With PBE, we obtain for ordered In0.5Al0.5N in No. 156 (+3% uniaxial strain along [0001]) a cell volume per atom of 13.5 Å3/atom.
With PBE, we obtain for P1 Pb1 S1 Y1 in No. 123 (+2.4% biaxial strain in the (001) plane) a cell volume per atom of 25.6 Å3/atom.
Calculations on the scandium yttrium oxide ScYO3 in No. 156 with PBE yield a cell volume per atom of 12.6 Å3/atom.
With r2SCAN, we obtain for the hafnium platinum silicide HfPtSi2 in No. 31 a cell volume per atom of 15.4 Å3/atom.
With PBEsol, we obtain for the titanium platinum silicide Ti3PtSi4 in No. 6 a cell volume per atom of 14.5 Å3/atom.
With PBEsol, we obtain for In in No. 194 a cell volume per atom of 25.7 Å3/atom. In the lab, In (I4/mmm) shows a volume of 26.14 Å³/atom (diffraction).
Calculations on MgCdZn2Te4 in Cm (+0.75% biaxial strain in the (001) plane) with PET-OMAD-S (machine-learned potential) yield a cell volume per atom of 31.0 Å3/atom.
Calculations on the iron nickel boride Fe3NiB4 in No. 31 (+2.25% biaxial strain in the (100) plane) with SevenNet-0 (machine-learned potential) yield a cell volume per atom of 8.1 Å3/atom.
Calculations on NbW3S8 in P-6m2 (-2% uniaxial strain along [0001]) with GFN1-xTB (tight binding) yield a cell volume per atom of 16.6 Å3/atom.
Calculations on C5 Ge3 in No. 215 with LAK yield a cell volume per atom of 10.6 Å3/atom.
Calculations on the indium yttrium scandium nitride In4YSc3N8 in No. 156 (-1% biaxial strain in the (11-20) plane) with r2SCAN yield a cell volume per atom of 15.3 Å3/atom.
Calculations on As1 Sb3 in No. 8 (-0.5% biaxial strain in the (100) plane) with LDA yield a cell volume per atom of 27.2 Å3/atom.
Calculations on Mg2 O4 Si1 in No. 227 with rigid-ion Morse (force field) yield a cell volume per atom of 9.7 Å3/atom. As measured, Mg2 O4 Si1 (Fd-3m) has a volume of 9.36 Å³/atom (diffraction).
Calculations on C2 Mo1 Si1 in No. 186 (+2% biaxial strain in the (0001) plane) with r2SCAN+D3(BJ) yield a cell volume per atom of 11.9 Å3/atom.
With PBEsol, we obtain for Fe2CoNi in P4mm (+4.5% uniaxial strain along [110]) a cell volume per atom of 11.2 Å3/atom.
Calculations on the potassium lithium niobium oxide KLiNb2O6 in No. 160 (+1.6% biaxial strain in the (0001) plane) with PBE yield a cell volume per atom of 17.6 Å3/atom.
With PBEsol, we obtain for the titanium tin oxide TiSn3O8 in No. 12 a cell volume per atom of 11.8 Å3/atom.
With AM05, we obtain for the platinum palladium nickel germanide PtPd2NiGe4 in No. 6 (-3% biaxial strain in the (001) plane) a cell volume per atom of 15.0 Å3/atom.
Calculations on ordered Ta0.5Nb0.5Co3 in No. 187 (+2.4% biaxial strain in the (0001) plane) with PBEsol yield a cell volume per atom of 12.0 Å3/atom.
Calculations on the molybdenum niobium sulfide MoNbS4 in No. 187 (+2.4% biaxial strain in the (0001) plane) with r2SCAN+D3(BJ)-ATM yield a cell volume per atom of 19.7 Å3/atom.
With LDA, we obtain for I2 P2 Sb2 Sn1 in No. 160 a cell volume per atom of 26.6 Å3/atom.
Calculations on Ti3Ir3Ge2Si in P3 with MACE-MPA-0 (machine-learned potential) (remark: doubtful) yield a cell volume per atom of 15.2 Å3/atom.
Calculations on the vanadium cobalt silicide VCoSi in No. 216 (-3% biaxial strain in the (001) plane) with PBE yield a cell volume per atom of 12.8 Å3/atom. In experiments on unstrained VCoSi (Pnma), the volume is 12.23 Å³/atom (293 K, diffraction).
Calculations on C3 Ge2 Si4 Sn1 in No. 156 with rev-vdW-DF2 yield a cell volume per atom of 14.9 Å3/atom.
Calculations on hcp Cd in P63/mmc with LDA yield a cell volume per atom of 19.8 Å3/atom. Experimentally, it has a volume of 21.59 Å³/atom (diffraction).
With PBEsol, we obtain for the Ta-Co-W compound TaCoW2 in No. 216 (+3% biaxial strain in the (001) plane) (remark: not the ground state) a cell volume per atom of 15.4 Å3/atom.
Calculations on Ru2Cu3 in R-3m (-1.5% biaxial strain in the (0001) plane) with PBEsol yield a cell volume per atom of 12.2 Å3/atom.
With PET-OMat-S (machine-learned potential), we obtain for the Fe-Pt-Ni compound Fe2PtNi5 in No. 123 a cell volume per atom of 11.7 Å3/atom.
With PBE, we obtain for 6H-ZnS (-1.5% biaxial strain in the (0001) plane) a cell volume per atom of 19.7 Å3/atom. Measurements on unstrained ZnS (16-layer polytype, P63mc) find a volume of 19.78 Å³/atom (diffraction).
Calculations on the strontium palladium gold germanide Sr2PdAu3Ge4 in No. 72 (Ibam order with 50% unlike pairs) with PET-OMat-S (machine-learned potential) yield a cell volume per atom of 21.7 Å3/atom.
Calculations on Mo3 Se1 Te7 W1 in No. 156 (+1.5% biaxial strain in the (0001) plane) with r2SCAN+rVV10 yield a cell volume per atom of 25.6 Å3/atom.
With rev-vdW-DF2, we obtain for the bismuth tantalum telluride BiTaTe4 in No. 187 (-1.5% uniaxial strain along [11-20]) a cell volume per atom of 29.8 Å3/atom.